Computed values

[PBEsol] SnGe2Si3N8 in Pm: unit-cell parameter a = 7.790 Å, lattice constant b = 3.045 Å, c-axis length = 7.923 Å, conventional unit cell angle β = 117.8 degrees
[PBEsol] TiSi5C6 in P3m1, N_{C} (site 6 of 6), with 16.7% nitrogen: unit-cell parameter a = 3.095 Å, c-axis length = 15.34 Å, mean dopant–neighbour distance over the 4 closest atoms = 1.924 Å, per-atom volume change ΔV/V0 = -1.373 %
[PBEsol] Ta2LiRbO6 in Pmm2: unit-cell parameter a = 3.990 Å, lattice constant b = 7.964 Å, c-axis length = 4.016 Å
[r2SCAN] Sn2Cu3Ni3 in Pm, Cd_{Sn} (site 2 of 2), with 25% cadmium: unit-cell parameter a = 4.617 Å, lattice constant b = 4.262 Å, c-axis length = 5.332 Å, mean dopant–neighbour distance over the 12 closest atoms = 2.678 Å, per-atom volume change ΔV/V0 = -0.452 %
[PBE] Sn3CuZr5 in P63/mcm: unit-cell parameter a = 8.672 Å, c-axis length = 5.889 Å, calculated density = 7.584 g cm⁻³, mean NN distance = 2.850 Å, average nearest-neighbor distance around Cu (CN = 8) = 2.775 Å [observed: a = 8.6, c = 5.868 Å (X-ray diffraction)]
[PBEsol] MgCdSn2O6 in R3, Al substituting for Sn (site 2 of 2), 25% Al: unit-cell parameter a = 5.305 Å, c-axis length = 14.31 Å, mean dopant–neighbour distance over the 6 closest atoms = 1.957 Å, per-atom volume change ΔV/V0 = -4.167 %
[PBE] Co, (111) film, about 8 Å thick: unit-cell parameter a = 2.495 Å, mean NN distance = 2.435 Å, geometric thickness (center to center of the outermost atoms) = 6.017 Å
[PBEsol] Zn3CdSe3Te in Cm: unit-cell parameter a = 15.38 Å, lattice constant b = 4.112 Å, c-axis length = 7.147 Å, conventional unit cell angle β = 117.6 degrees
[rev-vdW-DF2] WSeTe in P-6m2, Nb_{W} (next to 6 Te), 1-in-8 doping, with -0.5% equibiaxial strain parallel to (0001): unit-cell parameter a = 3.398 Å, c-axis length = 13.72 Å, mean dopant–neighbour distance over the 6 closest atoms = 2.771 Å, per-atom volume change ΔV/V0 = 0.556 %
[PBE] ordered Mg0.75Zn0.25O in Pm-3m: unit-cell parameter a = 4.275 Å
[PBEsol] Mg2ZnO3 in P-1: unit-cell parameter a = 2.995 Å, lattice constant b = 5.181 Å, c-axis length = 7.911 Å
[PBE] CoVSi in F-43m, Fe_{Co}, substitution level 1/16: unit-cell parameter a = 5.421 Å, mean dopant–neighbour distance over the 8 closest atoms = 2.338 Å, per-atom volume change ΔV/V0 = 0.107 %
[PBEsol] bismuth oxytelluride in I4/mmm: unit-cell parameter a = 3.968 Å, c-axis length = 12.62 Å [observed: a = 3.98, c = 12.7 Å (tetragonal layered)]
[r2SCAN] ZrTiCN in R3m: unit-cell parameter a = 3.177 Å, c-axis length = 30.96 Å
[PBE+D3(BJ)] SnHfS3Se in P3m1, Zr_{Hf}, substitution level 1/4: unit-cell parameter a = 3.667 Å, c-axis length = 11.69 Å, mean dopant–neighbour distance over the 6 closest atoms = 2.622 Å, per-atom volume change ΔV/V0 = 0.083 %
[PBEsol] FeCoB2 in Pmn21: unit-cell parameter a = 2.985 Å, lattice constant b = 5.215 Å, c-axis length = 3.924 Å, calculated density = 7.415 g cm⁻³, mean NN distance = 1.952 Å, minimum atomic pair distance r_min = 1.813 Å
[PBEsol] CdNaP in P63mc, In_{Cd}, substitution level 1/8: unit-cell parameter a = 4.322 Å, c-axis length = 9.287 Å, mean dopant–neighbour distance over the 3 closest atoms = 2.600 Å, per-atom volume change ΔV/V0 = -0.278 %
[PBEsol] sodium ferrite in C2/m: unit-cell parameter a = 5.308 Å, lattice constant b = 2.978 Å, c-axis length = 5.608 Å
[PBEsol] B3PSb2 in P3m1, (0001) biaxial strain ε = +1% (a {111} plane of the underlying cubic structure): unit-cell parameter a = 3.580 Å, c-axis length = 8.653 Å
[r2SCAN] Sn2Si5Ge7 in Cm, In_{Si} (site 3 of 3), substitution level 1/10: unit-cell parameter a = 7.033 Å, lattice constant b = 28.54 Å, c-axis length = 4.048 Å, mean dopant–neighbour distance over the 4 closest atoms = 2.609 Å, per-atom volume change ΔV/V0 = 1.939 %
[PBEsol] Bi3Se2S in P-3m1: unit-cell parameter a = 4.515 Å, c-axis length = 8.846 Å, calculated density = 8.688 g cm⁻³, mean NN distance = 2.968 Å, minimum atomic pair distance r_min = 2.921 Å
[PBE+D3(BJ)] ordered GaSe0.75S0.25 in P3m1, Cd_{Ga} (site 4 of 4), substitution level 1/16: unit-cell parameter a = 3.770 Å, c-axis length = 15.51 Å, mean dopant–neighbour distance over the 4 closest atoms = 2.581 Å, per-atom volume change ΔV/V0 = -0.081 %
[r2SCAN] Nb3AsP2 in C2, Te_{P} (site 2 of 3), substitution level 1/12: unit-cell parameter a = 4.806 Å, lattice constant b = 11.65 Å, c-axis length = 7.587 Å, mean dopant–neighbour distance over the 6 closest atoms = 2.689 Å, per-atom volume change ΔV/V0 = 1.799 %
[r2SCAN] GaIn2Sb3 in Pm, Ge_{Sb} (site 2 of 6), substitution level 1/12: unit-cell parameter a = 7.805 Å, lattice constant b = 4.497 Å, c-axis length = 11.08 Å, mean dopant–neighbour distance over the 4 closest atoms = 2.592 Å, per-atom volume change ΔV/V0 = -2.065 %
[PBE+D3(BJ)] WNbSe2Te2 in P3m1, Mo_{W}, substitution level 1/4: unit-cell parameter a = 3.455 Å, c-axis length = 13.10 Å, mean dopant–neighbour distance over the 6 closest atoms = 2.641 Å, per-atom volume change ΔV/V0 = -0.086 %
[PBEsol] Mo3W2Ta in Cmm2: unit-cell parameter a = 3.160 Å, lattice constant b = 4.489 Å, c-axis length = 13.38 Å, calculated density = 14.64 g cm⁻³, mean NN distance = 2.710 Å, minimum atomic pair distance r_min = 2.690 Å
[PBEsol] zirconium(IV) selenide, Sc_{Zr} in a sheet, substitution level 1/12: unit-cell parameter a = 3.644 Å, geometric thickness (center to center of the outermost atoms) = 3.375 Å, mean dopant–neighbour distance over the 6 closest atoms = 2.718 Å, relative variation of the area per atom = 0.244 %
[PBEsol] Al2In2P3Sb in Pm, As_{P} (site 2 of 3), substitution level 1/12: unit-cell parameter a = 5.861 Å, lattice constant b = 4.141 Å, c-axis length = 8.247 Å, mean dopant–neighbour distance over the 4 closest atoms = 2.535 Å, per-atom volume change ΔV/V0 = 0.739 %
[PBE] ordered NbW0.5Mo0.5 in Pmm2: unit-cell parameter a = 3.228 Å, lattice constant b = 4.566 Å, c-axis length = 9.168 Å
[PBEsol] B20 AlPt in P213: unit-cell parameter a = 4.864 Å [observed: a = 4.866 Å (FeSi type)]
[r2SCAN] SnKAs in P63mc: unit-cell parameter a = 4.138 Å, c-axis length = 12.81 Å, calculated density = 4.067 g cm⁻³, mean NN distance = 2.921 Å, minimum atomic pair distance r_min = 2.729 Å [observed: a = 4.103, c = 12.845 Å (diffraction)]
[PBE+D3(BJ)] SnTiS2Se2 in Cm: unit-cell parameter a = 13.36 Å, lattice constant b = 3.547 Å, c-axis length = 6.434 Å, calculated density = 4.825 g cm⁻³, mean NN distance = 2.506 Å, conventional unit cell angle β = 118.6 degrees